Relaxed structures from a DFT study of Pt on Si's site in HfSiO4 (I41/amd)

They can include metastable forms and reference structures, such as a clean host or a free molecule. Learned potentials proposed many of the starting structures, and made any amorphous part.

A periodic cell (Hf16O64PtSi15, charge +2, net moment 2 μB), relaxed in DD-RSH-CAM with forces of up to 0.17 eV/Å left:
96
Lattice="6.5812 -6.5812 5.9708 6.5812 6.5812 5.9708 -6.5812 -6.5812 5.9708" pbc="T T T"
O 1.158 -1.55 2.631
O -1.239 -1.677 2.661
Si -0.034 -1.635 3.73
Hf 3.443 1.633 3.822
O 3.239 -2.861 4.131
O 3.292 -0.451 4.183
O -0.015 -2.851 4.798
O -0.046 -0.415 4.8
Hf -0.026 -4.948 5.231
Si 3.26 -1.668 5.228
O 4.373 -4.949 5.548
O -2.39 -4.95 5.601
O 2.003 -4.949 5.67
O 2.136 1.632 5.705
O 4.56 1.632 5.679
O 2.059 -1.672 6.306
O 4.47 -1.651 6.295
Si 3.238 -4.949 6.71
Hf -0.028 -1.669 6.714
Hf 6.548 -1.585 6.686
Si 3.346 1.632 6.737
Hf 6.548 4.85 6.687
O 6.126 -6.213 6.939
Si -3.365 -4.949 6.868
O 6.125 -3.686 6.941
O -0.067 -6.142 7.11
O -0.067 -3.755 7.11
O 6.597 0.436 7.143
O 6.597 2.829 7.143
O 3.297 -6.139 7.802
O 3.298 -3.759 7.802
O 3.334 0.428 7.802
O 3.333 2.837 7.802
O -3.207 -6.161 7.896
O -3.204 -3.736 7.895
Pt 6.938 -4.95 7.999
Hf -3.303 -8.24 8.222
Hf 3.267 -8.228 8.207
Si -0.001 -4.949 8.19
Hf 3.268 -1.67 8.206
Si 6.587 1.633 8.218
O -1.221 -8.233 8.614
O 1.186 -8.19 8.61
O 7.739 -1.766 8.603
O -1.22 -1.665 8.614
O 1.186 -1.709 8.61
O 5.342 -1.639 8.632
O 5.539 -4.95 9.309
O -1.138 -4.949 9.324
O 1.22 -4.948 9.25
O 5.385 1.633 9.299
O 7.766 1.633 9.304
O 7.938 -4.943 9.498
Hf 3.347 1.633 9.607
Si -0.014 -8.222 9.683
Hf 3.207 -4.949 9.7
Si -0.014 -1.676 9.683
Si 6.548 -1.681 9.701
Hf 9.811 1.633 9.662
O 3.214 -9.465 10.121
O 3.283 -7.035 10.12
O 3.284 -2.863 10.12
O 9.821 -0.455 10.102
O 3.214 -0.433 10.12
O 9.874 -2.865 10.153
O -0.017 -9.437 10.735
O -0.017 -0.461 10.734
O -0.004 -7.022 10.775
O -0.005 -2.875 10.775
O 6.534 -2.9 10.773
O 6.567 -0.464 10.769
Hf -0.187 -11.53 11.089
Si 3.262 -8.254 11.193
Hf 0.042 -4.949 11.199
Si 3.262 -1.643 11.193
Si 9.842 -1.648 11.199
Hf 6.653 -4.948 11.333
O 2.103 -4.949 11.59
O 4.52 -4.949 11.589
O 2.057 -8.27 12.275
O 4.471 -8.248 12.264
O 11.051 -1.666 12.266
O 2.057 -1.628 12.274
O 4.47 -1.648 12.264
O 8.64 -1.644 12.276
O 1.629 -11.529 12.394
Si 3.317 -4.949 12.668
Hf 6.553 -1.646 12.686
O 6.638 -6.155 13.15
O 6.638 -3.743 13.15
O 3.275 -6.152 13.744
O 3.275 -3.745 13.744
Hf 3.279 -8.239 14.192
Si 6.628 -4.949 14.218
O 5.36 -4.948 15.215
O 7.797 -4.949 15.354

A periodic cell (Hf16O64PtSi15, charge +2, net moment 2 μB), relaxed in HSE06 with forces of up to 0.18 eV/Å left:
96
Lattice="6.5812 -6.5812 5.9708 6.5812 6.5812 5.9708 -6.5812 -6.5812 5.9708" pbc="T T T"
O 1.162 -1.539 2.629
O -1.246 -1.686 2.659
Si -0.035 -1.636 3.732
Hf 3.454 1.632 3.813
O 3.236 -2.868 4.128
O 3.288 -0.442 4.178
O -0.016 -2.862 4.799
O -0.041 -0.415 4.81
Hf -0.039 -4.948 5.232
Si 3.258 -1.667 5.226
O 4.379 -4.949 5.543
O -2.375 -4.949 5.593
O 1.994 -4.949 5.666
O 2.13 1.632 5.693
O 4.571 1.632 5.673
O 2.05 -1.674 6.307
O 4.477 -1.647 6.294
Si 3.236 -4.949 6.706
Hf -0.027 -1.669 6.716
Hf 6.548 -1.585 6.69
Si 3.347 1.632 6.73
Hf 6.547 4.85 6.69
O 6.092 -6.215 6.944
Si -3.365 -4.949 6.859
O 6.091 -3.683 6.945
O -0.066 -6.149 7.109
O -0.066 -3.749 7.109
O 6.602 0.429 7.142
O 6.602 2.836 7.141
O 3.308 -6.147 7.8
O 3.308 -3.751 7.8
O 3.331 0.42 7.797
O 3.331 2.845 7.797
O -3.198 -6.168 7.89
O -3.196 -3.73 7.89
Pt 6.881 -4.949 8.027
Hf -3.305 -8.24 8.221
Hf 3.266 -8.232 8.206
Si 0.013 -4.949 8.191
Hf 3.266 -1.666 8.205
Si 6.587 1.633 8.219
O -1.229 -8.235 8.617
O 1.195 -8.189 8.611
O 7.744 -1.778 8.6
O -1.228 -1.663 8.616
O 1.195 -1.71 8.611
O 5.336 -1.631 8.63
O -1.132 -4.949 9.327
O 1.243 -4.948 9.251
O 5.541 -4.95 9.337
O 5.375 1.633 9.298
O 7.771 1.633 9.309
O 7.937 -4.945 9.492
Hf 3.341 1.633 9.604
Si -0.013 -8.223 9.686
Hf 3.248 -4.949 9.697
Si -0.013 -1.675 9.686
Si 6.547 -1.68 9.703
Hf 9.809 1.633 9.661
O 3.208 -9.476 10.121
O 3.29 -7.03 10.117
O 3.291 -2.868 10.117
O 9.87 -2.874 10.148
O 3.207 -0.422 10.12
O 9.817 -0.448 10.099
O -0.012 -9.446 10.742
O -0.012 -0.451 10.741
O -0.002 -7.017 10.779
O -0.002 -2.881 10.779
O 6.539 -2.9 10.782
O 6.565 -0.454 10.77
Hf -0.184 -11.53 11.088
Si 3.262 -8.256 11.193
Hf 0.055 -4.949 11.197
Si 3.262 -1.642 11.193
Si 9.839 -1.649 11.197
Hf 6.642 -4.949 11.325
O 2.104 -4.949 11.585
O 4.531 -4.949 11.593
O 2.049 -8.277 12.277
O 4.478 -8.247 12.266
O 11.057 -1.669 12.265
O 2.049 -1.621 12.277
O 4.477 -1.649 12.267
O 8.632 -1.643 12.277
O 1.615 -11.53 12.39
Si 3.317 -4.949 12.67
Hf 6.554 -1.647 12.688
O 6.64 -3.732 13.15
O 6.64 -6.166 13.15
O 3.272 -6.161 13.746
O 3.272 -3.736 13.745
Hf 3.276 -8.239 14.19
Si 6.63 -4.949 14.216
O 5.35 -4.949 15.211
O 7.803 -4.949 15.359

A periodic cell (Hf16O64PtSi15, charge -3, atomic moments summing to 0.9 μB), relaxed in r2SCAN with forces of up to 0.24 eV/Å left:
96
Lattice="6.5812 -6.5812 5.9708 6.5812 6.5812 5.9708 -6.5812 -6.5812 5.9708" pbc="T T T"
O 1.219 -1.64 2.641
O -1.224 -1.641 2.69
Si 0.02 -1.66 3.734
Hf 3.164 1.646 3.761
O 3.281 -2.846 4.146
O 3.307 -0.43 4.151
O 0.012 -2.915 4.785
O 0.177 -0.546 4.9
Hf 0.076 -4.962 5.242
Si 3.294 -1.64 5.225
O 4.514 -4.916 5.54
O -4.437 -4.957 5.579
O -2.029 -4.954 5.661
O 2.149 -4.948 5.658
O 4.536 1.65 5.665
O 2.098 1.625 5.756
O 4.516 -1.659 6.287
O 2.102 -1.633 6.323
Hf 6.596 -1.646 6.636
Si -3.277 -4.938 6.716
Hf 0.028 -1.665 6.707
Hf 6.581 5.041 6.698
Si 3.439 -4.908 6.781
O 6.721 -3.596 6.813
Si 3.342 1.645 6.758
O 6.611 -6.175 6.949
O 0.023 -6.162 7.115
O 0.028 -3.738 7.128
O 6.602 0.445 7.13
O 6.586 2.883 7.148
O -3.313 -6.156 7.784
O 3.217 -6.189 7.775
O -3.294 -3.705 7.767
O 3.065 -3.671 7.788
O 3.357 0.42 7.824
O 3.345 2.869 7.826
Hf -3.307 -8.205 8.215
Hf 3.29 -8.206 8.211
Si 0.002 -4.956 8.217
Pt 5.768 -4.609 8.182
Hf 3.294 -1.661 8.207
Si 6.595 1.659 8.208
O -1.231 -8.168 8.581
O 1.21 -8.193 8.554
O -1.222 -1.687 8.587
O 1.218 -1.657 8.609
O 7.812 -1.658 8.626
O 5.366 -1.623 8.602
O 1.196 -4.974 9.315
O -1.228 -4.939 9.267
O 5.387 1.627 9.3
O 7.808 1.628 9.302
O 7.839 -4.939 9.486
Si 0.001 -8.182 9.633
O 5.184 -5.654 9.711
Hf 3.329 -4.958 9.735
Si -0.009 -1.672 9.668
Si 6.582 -1.683 9.678
Hf 3.322 1.635 9.71
Hf 9.887 1.649 9.734
O 3.304 -9.462 10.128
O 3.104 -7.054 10.117
O 3.313 -2.86 10.109
O 9.898 -2.858 10.112
O 3.3 -0.441 10.116
O 9.885 -0.439 10.103
O 0.025 -9.43 10.618
O -0.005 -0.438 10.689
O -0.002 -6.998 10.753
O -0.005 -2.87 10.758
O 6.528 -2.872 10.782
O 6.598 -0.454 10.76
Hf 6.611 -5.01 11.116
Hf 0.046 -11.515 11.203
Si 3.279 -8.237 11.191
Hf -0.008 -4.919 11.184
Si 3.297 -1.655 11.192
Si 9.881 -1.648 11.187
O 2.06 -4.919 11.633
O 4.503 -4.791 11.735
O 4.525 -8.199 12.231
O 8.654 -1.682 12.242
O 2.095 -8.221 12.291
O 2.078 -1.662 12.256
O 4.502 -1.64 12.274
O 11.084 -1.637 12.275
Si 3.263 -4.899 12.729
Hf 6.584 -1.672 12.654
O 6.581 -6.176 13.105
O 6.618 -3.7 13.118
O 3.269 -6.148 13.773
O 3.217 -3.697 13.819
Hf 3.282 -8.232 14.174
Si 6.598 -4.939 14.159
O 7.832 -4.963 15.224
O 5.361 -4.935 15.206
